Compound  Symmetry  Case  expt.  Functional  Remark  Result
tetragonal ferrous telluride  P4/nmm, #129  -  -  r²SCANh  in its own antiferromagnetic order  magnetic moment per atom 0.00 μB/atom
tetragonal CoF2 (cobaltous fluoride)  P42/mnm, #136  -  bulk modulus 104 GPa (at room temperature, by x-ray diffraction under pressure)  HSEsol  -  B0 121 GPa
triclinic TlInP2Se6  P-1, #2  -  -  BLYP  it relaxed far from the starting structure  lattice constant a 6.812 Å; unit-cell parameter b 9.108 Å; lattice parameter c 13.555 Å; angle between the b and c axes 109.44 deg; β 99.25 deg; unit-cell parameter γ 97.93 deg
cubic Pt (platinum)  Fm-3m, #225  -  volume 15.08 Å³/atom (diffraction)  revPBE+D3  -  cell volume per atom 14.9 Å³/atom
rhombohedral CsGeBr3  R3m  -  -  r²SCANh  -  cell volume per atom 37.3 Å³/atom
hexagonal Laves phase HfAl2  -  -  -  vdW-DF3-opt2  -  E_f -0.44 eV/atom
alpha-indium monochloride  -  at the r2SCAN geometry  -  DD-r²SCANH with r²SCAN's spin-orbit coupling  -  theoretical band gap 3.22 eV
AlB2-type lutetium diboride  -  -  volume 11.26 Å³/atom (diffraction)  BLYP  -  cell volume per atom 11.5 Å³/atom
hexagonal rhenium diboride  P63/mmc, #194  -  shear modulus 273 GPa (hexagonal ReB2 type, 295 K, resonant ultrasound spectroscopy), Young's modulus 712 GPa (polycrystal, nanoindentation), Poisson's ratio 0.163 (polycrystal, 300 K, resonant ultrasound spectroscopy), C11 674 GPa (hexagonal ReB2 type, 295 K, resonant ultrasound spectroscopy), C12 192 GPa (hexagonal ReB2 type, 295 K, resonant ultrasound spectroscopy), C13 185 GPa (295 K, resonant ultrasound spectroscopy)  optB86b-vdW  -  shear modulus of a randomly oriented polycrystal 273 GPa; orientation-averaged Young's modulus 648 GPa; Poisson's ratio (polycrystalline average) 0.185; elastic stiffness coefficient c11 642 GPa; elastic stiffness coefficient c12 161 GPa; elastic stiffness coefficient c13 127 GPa
TlPbI3  Cmcm  -  band gap 2.23 eV (powder, 295 K, diffuse reflectance)  r²SCAN-L  -  theoretical lowest direct bandgap 2.42 eV
copper(II) aluminate spinel  -  -  -  r²SCANh  -  theoretical band gap 1.88 eV
tetragonal HoAu2  I4/mmm, #139  -  volume 20.15 Å³/atom (diffraction)  optB86b-vdW  -  cell volume per atom 20.3 Å³/atom
tetragonal SnF4 (stannic fluoride)  I4/mmm, #139  -  a = 4.044 Å (powder, Guinier-de Wolff X-ray diffraction)  MS2  -  lattice constant a 4.118 Å; lattice parameter c 8.060 Å
Tl3CuNb2Se12  P21/c  -  -  r²SCAN-L  -  E_f -0.53 eV/atom
rock-salt magnesium monosulfide  Fm-3m, #225  -  highest zone-centre phonon 240 cm⁻¹ (infrared spectroscopy)  vdW-DF3-opt2  without LO-TO splitting  highest optical phonon frequency at Γ 237 1/cm
spinel CdCr2Se4  Fd-3m  -  -  r²SCAN0  -  m_spin(Cr) 3.06 μ_B
cubic CoSb3 (cobalt triantimonide)  Im-3, #204  -  a = 9.034 Å (skutterudite, 298 K)  r2SCAN  -  lattice constant a 9.060 Å
monoclinic KSb5S8  Pc, #7  -  -  LAK  it relaxed far from the starting structure  cell volume per atom 29.1 Å³/atom
infinite-layer LaNiO2  -  -  -  revTPSS  -  E_f -2.21 eV/atom
cubic Fe2MnGa  Fm-3m, #225  -  -  HSEsol  -  cell volume per atom 13.3 Å³/atom
tetragonal Cs2PdSe8  I41/acd, #142  -  -  RPBE  -  lattice constant a 15.965 Å; lattice parameter c 14.385 Å
alpha-BIBO  -  at the r2SCAN geometry  electronic permittivity 2.9 (monoclinic, single crystal, along b, 300 K, polarized IR reflectivity)  r²SCAN with spin-orbit coupling, by independent particles and with the shift to HSE06's gap  -  optical dielectric constant 3.33
monoclinic diarsenic tritelluride  -  -  a = 14.4 Å (300 K, on the paper's own axes)  rev-vdW-DF2  -  lattice constant a 14.348 Å; unit-cell parameter b 4.073 Å; lattice parameter c 9.899 Å; β 96.25 deg
tetragonal U3Si (triuranium silicide)  I4/mcm, #140  -  formation enthalpy -22 kcal/mol (298 K)  r²SCAN+rVV10  -  E_f -0.24 eV/atom
face-centered cubic elemental rhodium  -  -  longitudinal speed of sound 6 km/s (polycrystal), transverse speed of sound 3.47 km/s, Debye temperature 480 K (low-temperature value)  optB88-vdW  -  speed of sound for longitudinal waves 6.13 km s⁻¹; vT 3.49 km s⁻¹; Debye temperature (ΘD) 476 K
rock-salt manganous oxide  Fm-3m, #225  -  zone-centre TO phonon 270 cm⁻¹ (reflectance)  PBE+U  -  ωTO(Γ) 230 1/cm
pretulite (scandium(III) phosphate)  -  -  optical gap 7.0 eV (single crystal, excitonic)  BEEF-vdW  -  theoretical band gap 4.48 eV
sillenite-type Bi12TiO20  -  -  -  vdW-DF-cx  -  B0 63 GPa
monoclinic Ba3V4O13  C2/c, #15  -  -  r²SCAN+rVV10  -  E_f -2.98 eV/atom
monoclinic NaSmP2S6  P21/c, #14  at the r2SCAN geometry  -  r²SCANh  4f levels left out  theoretical band gap 3.77 eV
hexagonal InGaO3  -  -  volume 11.42 Å³/atom (diffraction)  LAK  -  cell volume per atom 11.8 Å³/atom
crocoite (lead(II) chromate)  -  -  formation enthalpy -930.9 kJ/mol (298.15 K)  B3LYP  -  E_f -1.67 eV/atom